Calculated properties

We ran PET-OMat-S (machine-learned potential) on nitratine (nitrate of soda) (external pressure of 4 GPa) (remark: without LO-TO splitting) and found that its highest optical phonon frequency at Γ is 1403 cm^-1. Experiment gives NaNO3 (R-3c) a highest zone-centre phonon of 1384 cm⁻¹ (powder, film, micro-Raman).